- alpha-rhodium sesquioxide, under biaxial strain of +3% in the (0001) plane: DFT (PBE) (remark: doubtful: the gap is so narrow that the bands may be inverted) orientationally averaged effective hole mass (harmonic average) 1.975 m₀
- TiMoN2 [P-6m2]: DFT-LDA density of states within about 0.2 eV of the Fermi energy 0.356 states/eV per atom, avg. Fermi velocity v_F 2.075 10⁵ m/s
- Tl3SbS3 [R3m, No. 160], under uniaxial strain of +1.5% in the [11-20] direction: DFT (r2SCAN) calculated energy band gap 1.77 eV [experimental value: unstrained Tl3SbS3 (R3m): band gap = 1.78 eV (optical spectroscopy)]
- MnS2 (manganese disulfide) [Pa-3, No. 205], under uniaxial strain of -1.5% in the [111] direction: DFT (PBEsol) calculated energy band gap 0.00 eV